{"compound": "CdZnSSe", "space_group": "P3m1", "experimental value": "Cd0.5Zn0.5S0.5Se0.5 (wurtzite, P63mc): band gap 2.45 eV (film, 300 K, optical transmission)", "method": "HSE06@PBE", "theoretical minimum vertical band gap [eV]": 1.539}
{"compound": "alpha-GeTe", "space_group": "R3m", "method": "PBE0@PBE", "theoretical minimum vertical band gap [eV]": 1.194}
{"compound": "antiperovskite Ca3PbO", "space_group": "Pm-3m", "system": "-1% uniaxial strain along [110]", "method": "PBEsol0", "theoretical minimum vertical band gap [eV]": 0.340}
{"compound": "Mg2CaSn2S5 (magnesium calcium tin sulfide)", "space_group": "I4/mmm", "method": "r2SCAN", "remark": "doubtful: the gap is so narrow that the bands may be crossed or inverted", "theoretical minimum vertical band gap [eV]": 0.125}
{"compound": "2H-CuGaO2", "space_group": "P6_3/mmc", "experimental value": "CuGaO2 (Pna21): band gap 1.47 eV (powder, diffuse reflectance absorption edge)", "method": "HSEsol", "theoretical minimum vertical band gap [eV]": 3.770}
{"compound": "Zn3S2Se", "space_group": "I-4m2", "system": "-0.5% biaxial strain in the (001) plane", "method": "HSE06@PBE", "theoretical minimum vertical band gap [eV]": 2.852}
{"compound": "Ga2AlNP2", "space_group": "Imm2", "method": "HSE06@PBE", "theoretical minimum vertical band gap [eV]": 1.094}
{"compound": "YLaSi2O7", "space_group": "C2", "method": "PBE", "theoretical minimum vertical band gap [eV]": 4.761}
{"compound": "SiGeC4N8", "space_group": "P-43m", "method": "HSE06", "theoretical minimum vertical band gap [eV]": 5.602}
{"compound": "InGa4AlP6 (indium gallium aluminum phosphide)", "space_group": "R3", "method": "RPBE", "theoretical minimum vertical band gap [eV]": 1.499}
{"compound": "SiP", "space_group": "C2/m", "system": "on the lattice of GeP", "experimental value": "unstrained SiP (Cmc21): band gap 1.71 eV", "method": "LDA", "remark": "doubtful: the gap is so narrow that the bands may be crossed or inverted", "theoretical minimum vertical band gap [eV]": 0.170}
{"compound": "K4Cl3Br", "space_group": "R-3m", "method": "HSE06", "theoretical minimum vertical band gap [eV]": 5.914}
{"compound": "rock-salt MgS", "method": "HSEsol", "theoretical minimum vertical band gap [eV]": 4.858}
{"compound": "Sn3GeO8", "space_group": "Cmmm", "system": "uniaxially strained by -3% along [001]", "method": "HSE06@PBE", "theoretical minimum vertical band gap [eV]": 2.575}
{"compound": "ZrTiO4 (zirconium titanium oxide)", "space_group": "I-4m2", "experimental value": "ZrTiO4 (alloy, Pbcn): band gap 3.65 eV (diffuse reflectance at room temperature)", "method": "GW (G₀W₀@PBE)", "theoretical minimum vertical band gap [eV]": 4.193}
{"compound": "In3GaN4 (indium gallium nitride)", "space_group": "P3m1", "system": "uniaxially strained by -1.6% along [0001]", "method": "HSE06", "theoretical minimum vertical band gap [eV]": 0.929}
{"compound": "BAs", "space_group": "P-6m2", "experimental value": "BAs (F-43m): smallest direct gap 4.12 eV (298 K, ellipsometry)", "method": "PBE0@PBE", "theoretical minimum vertical band gap [eV]": 1.643}
{"compound": "GeSb2Se4", "system": "sheet", "method": "vdW-DF-cx", "remark": "doubtful: the gap is so narrow that the bands may be crossed or inverted", "theoretical minimum vertical band gap [eV]": 0.406}
{"compound": "MgZn2S3 (magnesium zinc sulfide)", "space_group": "P3m1", "method": "WC", "theoretical minimum vertical band gap [eV]": 2.218}
{"compound": "LiInBr2I2", "space_group": "P2/m", "system": "ε_biax = -1% in the (100) plane", "method": "LDA", "theoretical minimum vertical band gap [eV]": 1.461}
{"compound": "Ba2AlTaO6 (barium aluminum tantalum oxide)", "space_group": "P4/mmm", "method": "PBE", "theoretical minimum vertical band gap [eV]": 1.431}
{"compound": "ScAl2N3 (scandium aluminum nitride)", "space_group": "P3m1", "method": "revPBE", "theoretical minimum vertical band gap [eV]": 3.155}
{"compound": "KLaSn2O6 (potassium lanthanum tin oxide)", "space_group": "P4/mmm", "system": "+1.5% biaxial (110) strain at constant perpendicular cell length", "method": "BLYP+D3(BJ)", "theoretical minimum vertical band gap [eV]": 0.951}
{"compound": "Hg2ZnTe3", "space_group": "C2", "system": "+0.5% uniaxial strain along [001]", "method": "PBE0@PBE", "theoretical minimum vertical band gap [eV]": 1.750}